Task: estimate the DFT (PBEsol) result for ordered Mg₀.₅Zn₀.₅O [P3m1, trigonal] (remark: without LO-TO splitting).
Answer: top zone-centre optical mode 535 1/cm

Q: What does r2SCAN meta-GGA give for ordered Sn₀.₂₅Ge₀.₇₅ [P3̄m1, trigonal] (remark: without LO-TO splitting)?
A: The top zone-centre optical mode is 279 1/cm.

Task: estimate the PET-MAD-S 1.6+D3(BJ) (machine-learned potential) result for ordered Hf₀.₅Ti₀.₅S₂ [P3̄m1, trigonal] (-1.2% axial strain in the [0001] direction) (remark: without LO-TO splitting).
Answer: top zone-centre optical mode 375 1/cm

Task: estimate the DFT-LDA result for Al1 Co2 Ti1 [P4/mmm, tetragonal] (-2.4% axial strain in the [001] direction) (remark: without LO-TO splitting).
Answer: top zone-centre optical mode 438 1/cm

Q: What does MACE-MPA-0 (machine-learned potential) give for HfSi (hafnium monosilicide) [Cmmm, orthorhombic] (remark: without LO-TO splitting)?
A: The top zone-centre optical mode is 307 1/cm.

Q: What does PET-OMAD-S (machine-learned potential) give for C1 Ga1 Ge1 Nb1 [R3m, rhombohedral] (remark: without LO-TO splitting)?
A: The top zone-centre optical mode is 630 1/cm.

Q: What does PET-OMAD-S (machine-learned potential) give for rhombohedral LaGaO3 [R-3c] (+1.5% biaxial strain in the (0001) plane) (remark: without LO-TO splitting)?
A: The top zone-centre optical mode is 623 1/cm.

Task: estimate the DFT (PBE) result for HgCdTe2 [P63mc] (remark: without LO-TO splitting).
Answer: top zone-centre optical mode 143 1/cm

Task: estimate the DFT (PBE) result for La2 N1 P1 [R3̄m, rhombohedral] (remark: without LO-TO splitting).
Answer: top zone-centre optical mode 346 1/cm

Task: estimate the MACE-MPA-0+D3(BJ) (machine-learned potential) result for AlBN2 [P-6m2] (remark: without LO-TO splitting).
Answer: top zone-centre optical mode 1249 1/cm

Q: What does DFT (PBEsol) give for CsLiMoSe4 [F-43m] (remark: without LO-TO splitting)?
A: The top zone-centre optical mode is 360 1/cm.

Q: What does CHGNet 0.3.0 (machine-learned potential) give for O3 S3 V2 Y2 [P4̄m2, tetragonal] (remark: without LO-TO splitting)?
A: The top zone-centre optical mode is 520 1/cm.

Q: What does EAM (force field) give for Cu1 Ti1 [R3̄m, rhombohedral] (remark: doubtful: it relaxed to a cell whose proportions differ from the given one's by over 8%; without LO-TO splitting)?
A: The top zone-centre optical mode is 283 1/cm.

Task: estimate the SevenNet-0 (machine-learned potential) result for Ca1 Nb2 O6 Pb1 [P4/mmm, tetragonal] (remark: without LO-TO splitting).
Answer: top zone-centre optical mode 675 1/cm

Task: estimate the DFT (PBEsol) result for K2 La2 O10 Si3 [I4/mmm, tetragonal] (remark: without LO-TO splitting).
Answer: top zone-centre optical mode 1023 1/cm

Q: What does DFT (PBEsol) give for C1 La1 Lu1 O1 [R3m, rhombohedral] (remark: without LO-TO splitting)?
A: The top zone-centre optical mode is 530 1/cm.

Task: estimate the DFT (PBE) result for ordered Sn₀.₅Ge₁.₅Pb [I4̄m2, tetragonal] (remark: without LO-TO splitting).
Answer: top zone-centre optical mode 197 1/cm

Q: What does DFT (PBEsol) give for ordered AlP₀.₂As₀.₈ [R3m, rhombohedral] (remark: without LO-TO splitting)?
A: The top zone-centre optical mode is 434 1/cm.

Q: What does PET-MAD-S 1.6 (machine-learned potential) give for SnSi3Ge4 [P-4m2] (+1.6% uniaxial strain along [001], other dimensions held) (remark: without LO-TO splitting)?
A: The top zone-centre optical mode is 393 1/cm.

Q: What does PET-MAD-S 1.6 (machine-learned potential) give for Sn3SSe2 [Immm] (remark: without LO-TO splitting)?
A: The top zone-centre optical mode is 162 1/cm.

Task: estimate the Tersoff (force field) result for 3C-SiC [F-43m] (+0.5% biaxial strain in the (111) plane) (remark: without LO-TO splitting).
Answer: top zone-centre optical mode 985 1/cm
In the lab, unstrained SiC (3C (zinc blende), F-43m) shows a highest zone-centre phonon of 797.5 cm⁻¹ (292 K, FTIR reflectance).

Q: What does rVV10 give for ordered In₀.₅Ga₀.₅Se [R3m, rhombohedral] (4 GPa) (remark: without LO-TO splitting)?
A: The top zone-centre optical mode is 268 1/cm.

Q: What does SevenNet-l3i5+D3(BJ) (machine-learned potential) give for In2 N5 Sc2 Y1 [R3m, rhombohedral] (remark: without LO-TO splitting)?
A: The top zone-centre optical mode is 632 1/cm.

Q: What does SevenNet-0 (machine-learned potential) give for O4 Sn1 Zn3 [P3m1, trigonal] (remark: without LO-TO splitting)?
A: The top zone-centre optical mode is 508 1/cm.

Q: What does PET-OMAD-S (machine-learned potential) give for ordered Ge₀.₂₅Si₀.₇₅ [R3m, rhombohedral] (0.5 GPa) (remark: without LO-TO splitting)?
A: The top zone-centre optical mode is 491 1/cm.
As measured, Ge0.25Si0.75 (diamond-type random alloy, Fd-3m) has a highest zone-centre phonon of 502 cm⁻¹ (film, 300 K, Raman scattering).

Task: estimate the PET-OMat-S+D3(BJ) (machine-learned potential) result for In5 N6 Y1 [P3̄m1, trigonal] (remark: without LO-TO splitting).
Answer: top zone-centre optical mode 564 1/cm

Task: estimate the r2SCAN meta-GGA result for Mn3 N1 Rh1 [Pm3̄m, cubic] (remark: without LO-TO splitting).
Answer: top zone-centre optical mode 583 1/cm

Q: What does PET-OMAD-S (machine-learned potential) give for Hf1 Nb3 Si4 [Pmm2, orthorhombic] (remark: without LO-TO splitting)?
A: The top zone-centre optical mode is 422 1/cm.

Q: What does MACE-MPA-0 (machine-learned potential) give for Si6 Ta2 Zr1 [C222, orthorhombic] (remark: without LO-TO splitting)?
A: The top zone-centre optical mode is 380 1/cm.

Task: estimate the PET-OMat-S+D3(BJ) (machine-learned potential) result for As1 B2 Ga2 P1 Sb2 [Pm, monoclinic] (remark: without LO-TO splitting).
Answer: top zone-centre optical mode 586 1/cm

Task: estimate the DFT (PBE) result for Cu1 Ta1 [P6̄m2, hexagonal] (remark: without LO-TO splitting).
Answer: top zone-centre optical mode 214 1/cm

Q: What does PET-OMat-S (machine-learned potential) give for ordered Hg₀.₅Zn₀.₅Se [R3m, rhombohedral] (+1% biaxial strain parallel to (0001)) (remark: without LO-TO splitting)?
A: The top zone-centre optical mode is 194 1/cm.